Computed values

Crystal & Space group & Case & Theory & Remark & Result & experimental value \\
\hline
fluorite-type PtAl2 & Fm-3m & - & MACE-MPA-0 (machine-learned potential) & without LO-TO splitting & highest zone-center phonon 283 cm-1 & - \\
S & P3$_{2}$21 & - & AM05 & doubtful: it relaxed to a cell whose proportions differ from the given one's by over 8% & elastic constant C33 100.2 GPa; elastic constant C44 2.31 GPa; Poisson's ratio (Hill average) 0.230 & S (amorphous, glassy): Poisson's ratio = 0.379 (273 K) \\
intermetallic Au$_{2}$AgSn & P-6m2 & - & PET-OMat-S (machine-learned potential) & - & volume 22.5 Å³/atom & - \\
calcium magnesium tungsten selenide (CaMgW$_{2}$Se$_{8}$) & I-4 & - & PET-OMAD-S (machine-learned potential) & - & lowest optical phonon at the zone centre (negative if imaginary) 16.65 cm⁻¹ & - \\
magnesium cadmium telluride (MgCdTe$_{2}$) & R3m & - & PET-MAD-S 1.6 (machine-learned potential) & - & volume 34.4 Å³/atom & - \\
KLaTi2O6 & I-42m & - & GGA-PBE & - & formation energy -2.98 eV/atom & - \\
gold indium oxide (AuInO$_{2}$) & R-3m & - & LDA & - & calculated band gap 0.00 eV & - \\
magnesium manganese oxide (Mg$_{4}$MnO$_{6}$) & R-3c & - & PBE+U & - & calculated gap between filled and empty bands at the mesh's k-points, which can be wider than the band gap (0 if under 0.1 eV) 2.59 eV & - \\
strontium scandium hafnium oxide (SrSc$_{2}$HfO$_{6}$) & Pmc2$_{1}$ & - & WC & - & calculated band gap 3.79 eV & - \\
intermetallic Li$_{2}$HgSn & F-43m & - & PW91 & - & calculated band gap 0.00 eV & - \\
NaAlSSe & R3m & on the lattice of AgAlSSe & LDA & - & lowest optical phonon at the zone centre (negative if imaginary) 32.15 cm⁻¹ & - \\
sodium carbide (NaC$_{12}$) & - & isolated sheet & GGA-PBE & doubtful & density of states within about 0.2 eV of the Fermi level 0.094 states/eV per atom & - \\
intermetallic FeNi$_{2}$ & I4/mmm & +2.4% biaxial strain in the (001) plane & r²SCAN & - & magnetic moment 1.42 μB/atom & unstrained FeNi2 (alloy, Fm-3m): saturation moment per atom = 1.444 μB (2 K, SQUID) \\
CdZn5STe5 & P3m1 & - & r²SCAN+D3(BJ) & - & formation energy -0.55 eV/atom & - \\
SnHgSe2 & P4/mmm & at 1.5 GPa & r²SCAN & - & lattice constant a 4.118 Å; lattice constant c 5.822 Å; density 8.028 g/cm³; mean distance to the nearest neighbour 2.911 Å; mean distance from the Sn site to its 6 nearest neighbours 2.911 Å & - \\
zirconium titanium niobium silicide (ZrTi$_{2}$NbSi$_{8}$) & Pm & +1% uniaxial strain along [100] & r²SCAN & - & lattice constant a 7.209 Å; lattice constant b 3.590 Å; lattice constant c 7.221 Å; density 4.630 g/cm³; mean distance to the nearest neighbour 2.517 Å; shortest distance from Nb to its first shell of neighbours 2.656 Å & - \\
zirconium titanium niobium nitride (ZrTiNbN$_{3}$) & Imm2 & +0.8% biaxial strain in the (001) plane & GGA-PBE & - & density of states within about 0.2 eV of the Fermi level 0.415 states/eV per atom; energy relative to the unstrained cell 2.017 meV/atom; mean in-plane stress, positive in tension 3.826 GPa & - \\
Na$_{3}$SbAs$_{2}$I$_{2}$ & Fmm2 & - & PBEsol+D3(BJ) & - & calculated band gap 0.00 eV & - \\
SnSi$_{5}$C$_{2}$Ge$_{4}$ & Cm & - & GFN1-xTB (tight binding) & - & volume 19.0 Å³/atom & - \\
strontium hafnium tin oxide (Sr$_{2}$HfSnO$_{6}$) & P4/mbm & - & rSCAN & doubtful: it includes the strain energy of another functional's geometry & formation energy -3.16 eV/atom & - \\
iron phosphide (FeP) & F-43m & - & LDA & - & volume 14.4 Å³/atom & FeP (Pna21): volume = 11.65 Å³/atom (diffraction) \\
scandium aluminum oxide (ScAlO$_{3}$) & R32 & +2% uniaxial strain along [0001] & GGA-PBEsol & - & mean transverse strain -0.465 % & - \\
europium platinum germanide (EuPtGe$_{3}$) & I4mm & - & GGA-PBEsol & - & largest spin moment on one atom 6.512 μB & - \\
Zn$_{3}$S$_{2}$Te & I-4m2 & -3% biaxial strain in the (001) plane & HSEsol & - & calculated band gap 1.68 eV & - \\